DFT results

With PBEsol, we obtain for Nb2PtAl3 (P63/mmc) (remark: without LO-TO splitting) a highest phonon wavenumber at q = 0 (without LO–TO splitting) of 533 cm^-1.
With r2SCAN, we obtain for a freestanding sheet of SnSe (P21/m) (4L) (remark: doubtful: the cells may differ in a second way, such as a distortion that only some of them made, so their differences needn't come from the stated change) a computed E_gap of 0.81 eV. Experiment gives SnSe (alpha phase monolayer, staggered black-phosphorus type, Pnma) a band gap of 2.12 eV (monolayer, film, 4.2 K, scanning tunneling spectroscopy).
Calculations on ErHCl (R-3m) with HSE06+D3(BJ) yield a computed E_gap of 0.00 eV.
Calculations on FeAsTe (P21/c) with r2SCAN yield a V/N of 17.9 Å3/atom.